MS0 run on Li2PbGeSeS3 in Cm finished: volume = 21.8 Å³/atom
HSE run on Cu₃Al₅ in P6̄m2 finished: volume = 14.3 Å³/atom
TM run on Ca3GaO in Pm-3m finished: volume = 21.7 Å³/atom
vdW-DF3-opt2 run on SnGe4O9 in C2 finished: volume = 12.8 Å³/atom
r²SCAN run on BaMgTe₂ in Cm finished: volume = 34.2 Å³/atom
EAM (force field) run on TiAu₄ in I4/m finished: volume = 17.4 Å³/atom
HSE run on Mg₂ScSn in P4/mmm, at a pressure of 4 GPa finished: volume = 20.5 Å³/atom
HSEsol run on dihafnium silicide (Hf₂Si) in I4/mcm finished: volume = 18.3 Å³/atom
SevenNet-0+D3(BJ) (machine-learned potential) run on AgAuBr₃Cl in Cc finished: volume = 26.4 Å³/atom
AM05 run on Ti₄TaAg₃ in P4/mmm finished: volume = 16.6 Å³/atom
rVV10 run on Ca₂AuZn₃ in R3̄m finished: volume = 20.6 Å³/atom
HSE run on Ti3Mo5 in C2 finished: volume = 15.5 Å³/atom
LDA run on MgCdS₂ in R3m, at a pressure of 1.5 GPa finished: volume = 22.7 Å³/atom
PET-OMat-S (machine-learned potential) run on HfSiC₂ in P6₃mc finished: volume = 13.4 Å³/atom
mBEEF run on CsTlGeCl₅Br in Imm2 finished: volume = 31.5 Å³/atom
r²SCAN run on In₂GaAlAs₄ in Pm finished: volume = 25.6 Å³/atom
OFR2 run on Ti2Ru in P4/mmm finished: volume = 15.1 Å³/atom
r²SCAN+D3(BJ)+SOC run on HfZrN2Se in C2/m finished: volume = 15.0 Å³/atom
HSE run on Sr2Ag3 in Immm (remark: doubtful: it relaxed to a cell whose proportions differ from the given one's by over 8%) finished: volume = 28.5 Å³/atom
r²SCAN run on Al4C2SSe in I-4 finished: volume = 15.8 Å³/atom
HSE run on Na2ZnSiS2Se2 in Fmm2 finished: volume = 24.5 Å³/atom
PET-OMat-S (machine-learned potential) run on BaCaBeSb₂ in Cmc2₁, -0.8% isotropic strain within the (100) plane finished: volume = 30.0 Å³/atom
GGA-PBEsol run on gahnite (zinc aluminate), uniaxial strain ε = -2.25% along [111] finished: volume = 9.3 Å³/atom; vs measured: unstrained ZnAl2O4 (Fd-3m): volume 9.44 Å³/atom (diffraction)
MS-PBEl run on BaPt₄In in F4̄3m finished: volume = 19.3 Å³/atom
GGA-PBEsol run on SrCaCd₄Se₆ in C2 finished: volume = 24.0 Å³/atom
GGA-PBEsol run on Pt2CuAl in Cmmm finished: volume = 13.7 Å³/atom
BLYP run on SrZnC₂O₆ in R3̄, +1.5% isotropic strain within the (101̄0) plane finished: volume = 12.7 Å³/atom
GGA-PBEsol run on LaTi₂PdRh in Fmm2 (remark: doubtful: it relaxed to a cell whose proportions differ from the given one's by over 8%) finished: volume = 19.7 Å³/atom
optPBE-vdW run on Bi₂STeI₂ in P3m1 finished: volume = 37.4 Å³/atom
r²SCAN run on MgCd3S3Se in P3m1, +2.4% biaxial strain in the (0001) plane finished: volume = 26.2 Å³/atom
rigid-ion Morse (force field) run on SrMgO₂ in P4/mmm finished: volume = 14.0 Å³/atom
GGA-PBEsol run on Ca₂SSe in R3̄m, +0.75% isotropic strain within the (0001) plane finished: volume = 24.1 Å³/atom